First-principles data

Q: What does r2SCAN+D3(BJ) give for a sheet of 3R-TaS2 (R3m) (4 layers)?
A: The work function is 6.08 eV.
When TaS2 (P63/mmc) is measured, the work function is 5.6 eV.

Q: What does PBEsol give for the (100) face of Ni3AuIn2 (No. 107) (5.8 Å thick film)?
A: The work function is 4.61 eV.

Q: What does PBEsol give for the (100) face of FeSeS (No. 31) (6.9 Å thick film) (remark: doubtful)?
A: The work function is 5.00 eV.

Task: estimate the PBE result for the (11-20) face of NbMoN2 (No. 187) (4.3 Å thick film).
Answer: work function 3.80 eV

Q: What does RPBE give for the (100) face of vanadium dioxide(R) (6.8 Å thick film)?
A: The work function is 5.52 eV.
Experiment gives VO2 (P21/c) a work function of 4.81 eV.

Task: estimate the AM05 result for a (0001) film of Ti (about 12 Å thick, with Nb for the outermost Ti).
Answer: work function 3.31 eV

Task: estimate the PBEsol result for the (110) face of TaNb3 (No. 225) (11.6 Å thick film).
Answer: work function 4.69 eV

Task: estimate the PBE+D3(BJ) result for a sheet of HfZrSe2Te2 (P2/m) (1 layer).
Answer: work function 4.91 eV

Task: estimate the r2SCAN result for the (100) face of MgSc2Ga2 (No. 127) (10.9 Å thick film).
Answer: work function 3.61 eV

Task: estimate the PBE result for the (11-20) surface of PbSnTe2 (R-3m) (6.8 Å film).
Answer: work function 4.41 eV

Q: What does PBEsol give for the (110) face of titanium nitride (5.9 Å thick film)?
A: The work function is 3.33 eV.
When TiN (Fm-3m) is measured, the work function is 3.74 eV.

Q: What does r2SCAN give for the (100) face of Co2NiSi6 (No. 139) (7.5 Å thick film)?
A: The work function is 5.11 eV.

Task: estimate the PBE result for the (11-20) face of Mo3CrN4 (No. 187) (5.6 Å thick film) (remark: doubtful).
Answer: work function 4.22 eV

Task: estimate the revPBE result for a 2D sheet of TaAsCl (No. 160) (3L) (remark: doubtful).
Answer: work function 4.84 eV

Q: What does optB88-vdW+U give for a 2D sheet of CuSnO2?
A: The work function is 5.62 eV.

Task: estimate the LDA result for a sheet of NbWS4 (Cm) (1 layer).
Answer: work function 6.13 eV

Q: What does PBEsol give for the (001) face of PdAuSn6Bi2 (No. 3) (17.6 Å thick film)?
A: The work function is 4.08 eV.

Q: What does PBEsol give for the (100) surface of Cu2Sb-type MnAlGe (P4/nmm) (7.7 Å film)?
A: The work function is 4.62 eV.

Task: estimate the PBEsol result for the (11-20) face of CoNiSi4 (No. 166) (3.8 Å thick film).
Answer: work function 4.70 eV

Task: estimate the PBE result for the (111) surface of Pt (Fm-3m) (11.5 Å film).
Answer: work function 5.70 eV
In the lab, it shows a work function of 5.9 eV ((111) face, clean surface).

Task: estimate the r2SCAN result for the (0001) face of Sr3CrN3 (No. 176) (7.8 Å thick film) (remark: doubtful: a reported test of magnetic order or of stability may not show what is said of it).
Answer: work function 2.53 eV

Q: What does optB88-vdW give for a (001) surface slab of nickel monosilicide (approximately 11 Å thick, with Pd on the outermost Ni sites)?
A: The work function is 4.86 eV.

Q: What does r2SCAN+D3(BJ) give for a (11-20) film of Ag (about 7 Å thick, with Au for the outermost Ag) (remark: doubtful)?
A: The work function is 4.87 eV.

Task: estimate the PBEsol result for the (10-10) face of tungsten mononitride (No. 186) (7.6 Å thick film).
Answer: work function 4.54 eV
Experiment gives WN (phase not stated) a work function of 5 eV (capacitor top electrode material).

Q: What does HSEsol give for a (10-10) surface slab of TaNb2N3 (approximately 7 Å in thickness, {11-20}-oriented in the parent hexagonal frame, carbon in place of the outermost nitrogen) (remark: doubtful: this k-mesh is coarse for a metal)?
A: The work function is 4.39 eV.

Q: What does r2SCAN+rVV10 give for the (100) face of RuB2-type osmium diboride (8.6 Å thick film)?
A: The work function is 5.18 eV.

Q: What does r2SCAN give for the (10-10) face of ZrVN2 (No. 166) (3.6 Å thick film)?
A: The work function is 3.70 eV.

Task: estimate the PBEsol result for the (010) surface of Zr4CN3 (C2/m) (8.0 Å film).
Answer: work function 3.58 eV

Task: estimate the PBE result for the (001) surface of B20 CoSi (P213) (8.8 Å film).
Answer: work function 4.50 eV
As measured, CoSi (P213) has a work function of 4.87 eV (polycrystal).

Q: What does PBE give for the (010) face of Ba3Al2Si2 (No. 71) (7.5 Å thick film)?
A: The work function is 1.92 eV.

Task: estimate the PBEsol result for the (001) face of TiMo2Si6 (No. 21) (12.9 Å thick film).
Answer: work function 4.40 eV

Q: What does PBEsol give for the (100) face of Cu2NI (No. 5) (7.0 Å thick film) (remark: doubtful)?
A: The work function is 5.42 eV.